{"compound": "montroydite (HgO)", "method": "r²SCAN+rVV10", "remark": "without LO-TO splitting", "top zone-centre optical mode [cm^-1]": 588}
{"compound": "CsBe2Cl5", "space_group": "No. 157", "method": "r²SCAN+rVV10", "remark": "without LO-TO splitting", "top zone-centre optical mode [cm^-1]": 701}
{"compound": "LiTlRe2O8", "space_group": "P-3", "method": "r²SCAN+rVV10", "remark": "without LO-TO splitting", "top zone-centre optical mode [cm^-1]": 1011}
{"compound": "La4O5Cl2", "space_group": "No. 166", "method": "r²SCAN+D4", "remark": "without LO-TO splitting", "top zone-centre optical mode [cm^-1]": 524}
{"compound": "Tl3CuI4", "space_group": "I-43m", "method": "r²SCAN+rVV10", "remark": "without LO-TO splitting", "top zone-centre optical mode [cm^-1]": 107}
{"compound": "Lu2WMoN6", "space_group": "Pc", "method": "r²SCAN+rVV10", "remark": "without LO-TO splitting", "top zone-centre optical mode [cm^-1]": 947}
{"compound": "CsYS2", "space_group": "No. 166", "method": "r²SCAN", "remark": "without LO-TO splitting", "top zone-centre optical mode [cm^-1]": 273}
{"compound": "Li10MgSn6F36", "space_group": "No. 149", "method": "r²SCAN+rVV10", "remark": "without LO-TO splitting", "top zone-centre optical mode [cm^-1]": 626}
{"compound": "NaMgBO3", "space_group": "No. 12", "method": "r²SCAN", "remark": "without LO-TO splitting", "top zone-centre optical mode [cm^-1]": 1270}
{"compound": "Ba2OBr2", "space_group": "No. 72", "method": "r²SCAN", "remark": "without LO-TO splitting", "top zone-centre optical mode [cm^-1]": 406}
{"compound": "tetragonal TlReO4", "method": "r²SCAN", "remark": "without LO-TO splitting", "top zone-centre optical mode [cm^-1]": 987}
{"compound": "Ca2Nb2O7", "space_group": "No. 9", "method": "r²SCAN", "remark": "without LO-TO splitting", "top zone-centre optical mode [cm^-1]": 887}
{"compound": "LiCaN", "space_group": "P4/nmm", "method": "r²SCAN", "remark": "without LO-TO splitting", "top zone-centre optical mode [cm^-1]": 546}
{"compound": "NbSbO4", "space_group": "No. 33", "method": "r²SCAN", "remark": "without LO-TO splitting", "top zone-centre optical mode [cm^-1]": 899}
{"compound": "Cs2HfF6", "space_group": "No. 38", "method": "r²SCAN", "remark": "without LO-TO splitting", "top zone-centre optical mode [cm^-1]": 536}
{"compound": "Li4HfTe4", "space_group": "No. 10", "method": "r²SCAN", "remark": "without LO-TO splitting", "top zone-centre optical mode [cm^-1]": 377}
{"compound": "BiHg2BeF7", "space_group": "No. 7", "method": "HSE06", "remark": "without LO-TO splitting", "top zone-centre optical mode [cm^-1]": 923}
{"compound": "KLi2BO3", "space_group": "No. 38", "method": "PBEsol", "remark": "without LO-TO splitting", "top zone-centre optical mode [cm^-1]": 1228}
{"compound": "TiO(SO4)", "space_group": "No. 9", "method": "r²SCAN+D4", "remark": "without LO-TO splitting", "top zone-centre optical mode [cm^-1]": 1206}
{"compound": "LiScBr4", "space_group": "P2/c", "method": "r²SCAN", "remark": "without LO-TO splitting", "top zone-centre optical mode [cm^-1]": 308}
{"compound": "CsGaSiO4", "space_group": "No. 33", "method": "r²SCAN", "remark": "without LO-TO splitting", "top zone-centre optical mode [cm^-1]": 1093}
{"compound": "Na2WO4", "space_group": "No. 15", "method": "r²SCAN", "remark": "without LO-TO splitting", "top zone-centre optical mode [cm^-1]": 896, "measured": "Na2WO4 (cubic spinel, Fd-3m): highest zone-centre phonon 925 cm⁻¹ (powder, 300 K, Raman spectroscopy)"}
{"compound": "PbGeBr2Cl2", "space_group": "No. 6", "method": "r²SCAN+rVV10", "remark": "without LO-TO splitting", "top zone-centre optical mode [cm^-1]": 252}
{"compound": "Al(N3)Cl2", "space_group": "No. 12", "method": "r²SCAN+rVV10", "remark": "without LO-TO splitting", "top zone-centre optical mode [cm^-1]": 2322}
{"compound": "Li4NBr", "space_group": "No. 166", "method": "r²SCAN", "remark": "without LO-TO splitting", "top zone-centre optical mode [cm^-1]": 624}
{"compound": "LiZrNSe", "space_group": "No. 59", "method": "r²SCAN+rVV10", "remark": "without LO-TO splitting", "top zone-centre optical mode [cm^-1]": 646}
{"compound": "Sr2NF", "space_group": "No. 166", "method": "r²SCAN", "remark": "without LO-TO splitting", "top zone-centre optical mode [cm^-1]": 431}
{"compound": "Li4Sr3Si2N6", "space_group": "No. 12", "method": "r²SCAN", "remark": "without LO-TO splitting", "top zone-centre optical mode [cm^-1]": 850}
{"compound": "NaTl3Se4", "space_group": "I422", "method": "r²SCAN+rVV10", "remark": "without LO-TO splitting", "top zone-centre optical mode [cm^-1]": 200}
{"compound": "Bi2Ge2S5", "space_group": "No. 164", "method": "r²SCAN+rVV10", "remark": "without LO-TO splitting", "top zone-centre optical mode [cm^-1]": 281}
{"compound": "Li2GeO3", "space_group": "No. 36", "method": "r²SCAN", "remark": "without LO-TO splitting", "top zone-centre optical mode [cm^-1]": 797}
{"compound": "Na4Si3B3O12Cl", "space_group": "P-43n", "method": "r²SCAN+rVV10", "remark": "without LO-TO splitting", "top zone-centre optical mode [cm^-1]": 1173}